Calculated properties

According to r2SCAN, WNF (space group Cm) has a density of 10.11 g/cm³, an energy above competing phases of 25 meV/atom, a cohesive energy of 5.96 eV/atom and a states at Fermi level of 0.04 per eV per atom. At the r2SCAN level, a (112̄0)-oriented ZnGaAsPo surface (space group P6₃mc) shows an ionization potential of 5.1 eV. Measurements on CaTiO3 (Pnma) find a volume of 11.17 Å³/atom (298 K, diffraction). At the B3LYP level, calcium titanate (space group R3̄) shows a volume of 12 Å³ per atom. At the r2SCAN+rVV10 level, MgWMo₂Se₆ (space group P1̄) shows a formation energy of -0.8 eV per atom. According to r2SCAN, Ba₂CrRuO₆ (space group P6₃mc) has a volume of 13 Å³ per atom. According to PET-MAD, harmonic, on a structure that the potential relaxed and DFT didn't, TaPt₂B (space group P3̄m1) has a lowest optical phonon at Γ (negative if imaginary) by a learned potential of 21 cm⁻¹, a highest phonon at Γ without the LO shift by a learned potential of 730 cm⁻¹, a lowest phonon among the waves that double the cell (negative if imaginary) by a learned potential of 11 cm⁻¹, a most imaginary phonon (negative, or 0 if there is none) by a learned potential of 0 cm⁻¹, a top of the phonon spectrum by a learned potential of 730 cm⁻¹ and a mean phonon frequency by a learned potential of 236 cm⁻¹. According to r2SCAN, Nb₂Mn₄Si₅ (space group Ibam) has a largest atomic moment of 2.62 μB, a magnetisation of 0.00 T, a size of the spin polarisation at Fermi level of 0.00 % and a lead of parallel spins over the best other order of -48 meV per magnetic atom. At the r2SCAN level, Ti₆MnGe (space group Pmmn) shows a net magnetic moment of 0.3 μB per atom.